{"compound": "GeSi3O8", "space_group": "C2/m", "method": "r2SCAN meta-GGA", "remark": "without LO-TO splitting", "highest optical phonon frequency at Γ [cm⁻¹]": 931}
{"compound": "GaY3N4", "space_group": "P-43m, cubic", "method": "SevenNet-l3i5 (machine-learned potential)", "remark": "without LO-TO splitting", "highest optical phonon frequency at Γ [cm⁻¹]": 574}
{"compound": "HfMoN2", "space_group": "P-6m2, hexagonal", "system": "ε_biax = -2% in the (0001) plane", "method": "PET-MAD-S 1.6 (machine-learned potential)", "remark": "without LO-TO splitting", "highest optical phonon frequency at Γ [cm⁻¹]": 671}
{"compound": "copper(I) oxide", "space_group": "Pn-3m, cubic", "method": "GGA-PBE", "remark": "without LO-TO splitting", "highest optical phonon frequency at Γ [cm⁻¹]": 611, "measured": "highest zone-centre phonon = 79 meV (Γ4- (Γ15-) mode)"}
{"compound": "NiPd", "space_group": "P-3m1, trigonal", "method": "GGA-PBEsol", "remark": "without LO-TO splitting", "highest optical phonon frequency at Γ [cm⁻¹]": 275}
{"compound": "CSi2N4", "space_group": "P2_1/m, monoclinic", "system": "uniaxial ε_[010] = +2%, ε_⊥ = 0", "method": "MACE-MPA-0 (machine-learned potential)", "remark": "without LO-TO splitting", "highest optical phonon frequency at Γ [cm⁻¹]": 939}
{"compound": "Sb2Te3", "space_group": "R-3m", "system": "+3% biaxial strain in the (0001) plane", "method": "PET-MAD-S 1.6+D3(BJ) (machine-learned potential)", "remark": "without LO-TO splitting", "highest optical phonon frequency at Γ [cm⁻¹]": 168, "measured": "unstrained Sb2Te3 (rhombohedral, R-3m): highest zone-centre phonon = 165 cm⁻¹ (Raman spectroscopy)"}
{"compound": "beta-MgCl2", "space_group": "P-3m1", "system": "+1% biaxial strain in the (0001) plane", "method": "rVV10", "remark": "without LO-TO splitting", "highest optical phonon frequency at Γ [cm⁻¹]": 324}
{"compound": "β-Si3N4", "space_group": "P63/m", "system": "started as P63/m", "method": "r2SCAN meta-GGA", "remark": "without LO-TO splitting", "highest optical phonon frequency at Γ [cm⁻¹]": 1069, "measured": "highest zone-centre phonon = 1045 cm⁻¹ (beta, ceramic, 300 K, micro-Raman)"}
{"compound": "LaLuAl2O6", "space_group": "I-42m, tetragonal", "method": "GGA-PBE", "remark": "without LO-TO splitting", "highest optical phonon frequency at Γ [cm⁻¹]": 738}
{"compound": "rock salt chromium monocarbide", "method": "MACE-MPA-0 (machine-learned potential)", "remark": "without LO-TO splitting", "highest optical phonon frequency at Γ [cm⁻¹]": 187}
{"compound": "CoNi3Si8", "space_group": "Pmmm", "system": "+2% biaxial strain in the (001) plane", "method": "GGA-PBE", "remark": "without LO-TO splitting", "highest optical phonon frequency at Γ [cm⁻¹]": 387}
{"compound": "SnSi2Ge3", "space_group": "I-4m2, tetragonal", "method": "GGA-PBEsol", "remark": "without LO-TO splitting", "highest optical phonon frequency at Γ [cm⁻¹]": 381}
{"compound": "Lu3ZrP4", "space_group": "Pm-3m, cubic", "method": "PET-OMAD-S (machine-learned potential)", "remark": "without LO-TO splitting", "highest optical phonon frequency at Γ [cm⁻¹]": 298}
{"compound": "AgCuIn2", "space_group": "P3m1, trigonal", "method": "MACE-MPA-0 (machine-learned potential)", "remark": "without LO-TO splitting", "highest optical phonon frequency at Γ [cm⁻¹]": 174}
{"compound": "cadmium(II) chloride", "space_group": "R-3m, rhombohedral", "system": "ε_biax = +0.75% in the (0001) plane", "method": "rev-vdW-DF2", "remark": "without LO-TO splitting", "highest optical phonon frequency at Γ [cm⁻¹]": 222}
{"compound": "AuLi2AsSe4", "space_group": "P-42m, tetragonal", "method": "GGA-PBEsol", "remark": "without LO-TO splitting", "highest optical phonon frequency at Γ [cm⁻¹]": 359}
{"compound": "HoNiSb", "space_group": "F-43m, cubic", "method": "GGA-PBEsol", "remark": "without LO-TO splitting", "highest optical phonon frequency at Γ [cm⁻¹]": 169}
{"compound": "In2Ga2SSe3", "space_group": "P3m1, trigonal", "system": "-2% strain applied along the [11-20] axis", "method": "SevenNet-0+D3(BJ) (machine-learned potential)", "remark": "without LO-TO splitting", "highest optical phonon frequency at Γ [cm⁻¹]": 269}
{"compound": "CsPbBr2Cl", "space_group": "P4/mmm, tetragonal", "system": "ε_biax = +1% in the (110) plane", "method": "AM05", "remark": "without LO-TO splitting", "highest optical phonon frequency at Γ [cm⁻¹]": 134}
{"compound": "B4N3P", "space_group": "P-6m2, hexagonal", "method": "GFN1-xTB (tight binding)", "remark": "doubtful: it relaxed to a cell whose proportions differ from the given one's by over 8%; without LO-TO splitting", "highest optical phonon frequency at Γ [cm⁻¹]": 1739}
{"compound": "Pb2TiHfO6", "space_group": "P4/mmm, tetragonal", "method": "GGA-PBE", "remark": "without LO-TO splitting", "highest optical phonon frequency at Γ [cm⁻¹]": 767}
{"compound": "Ruddlesden-Popper Ba2SnO4", "space_group": "I4/mmm", "system": "+3% biaxial strain in the (001) plane, other dimensions held", "method": "PET-OMat-S (machine-learned potential)", "remark": "without LO-TO splitting", "highest optical phonon frequency at Γ [cm⁻¹]": 483}
{"compound": "Mg3P2", "space_group": "P-3m1", "method": "GGA-PBEsol", "remark": "without LO-TO splitting", "highest optical phonon frequency at Γ [cm⁻¹]": 337}
{"compound": "magnesium telluride", "space_group": "P6_3mc, hexagonal", "method": "GGA-PBE", "remark": "without LO-TO splitting", "highest optical phonon frequency at Γ [cm⁻¹]": 270}
{"compound": "Bi2Sb", "space_group": "C2/m", "method": "MACE-MPA-0 (machine-learned potential)", "remark": "without LO-TO splitting", "highest optical phonon frequency at Γ [cm⁻¹]": 131}
{"compound": "AgCu2Sn", "space_group": "Fm-3m, cubic", "method": "PET-MAD-S 1.6 (machine-learned potential)", "remark": "without LO-TO splitting", "highest optical phonon frequency at Γ [cm⁻¹]": 154}
{"compound": "cubic perovskite potassium niobium oxide", "system": "ε_biax = +0.75% in the (001) plane", "method": "GGA-PBEsol", "remark": "without LO-TO splitting", "highest optical phonon frequency at Γ [cm⁻¹]": 487, "measured": "unstrained KNbO3 (cubic, Pm-3m): highest zone-centre phonon = 815 cm⁻¹ (1180 K, LO3 mode, IR reflectance)"}
{"compound": "HfSn3Se8", "space_group": "Cmmm, orthorhombic", "method": "MACE-MPA-0 (machine-learned potential)", "remark": "without LO-TO splitting", "highest optical phonon frequency at Γ [cm⁻¹]": 168}
{"compound": "YGa3InN5", "space_group": "Imm2, orthorhombic", "method": "MACE-MPA-0 (machine-learned potential)", "remark": "without LO-TO splitting", "highest optical phonon frequency at Γ [cm⁻¹]": 581}
{"compound": "orthorhombic perovskite BTO", "system": "ε_biax = +2.4% in the (001) plane", "method": "GGA-PBEsol", "remark": "without LO-TO splitting", "highest optical phonon frequency at Γ [cm⁻¹]": 508, "measured": "unstrained BaTiO3 (Amm2): highest zone-centre phonon = 532 cm⁻¹ (Raman scattering)"}
{"compound": "Zn5S3SeTe", "space_group": "R3m", "method": "DFT-LDA", "remark": "without LO-TO splitting", "highest optical phonon frequency at Γ [cm⁻¹]": 347}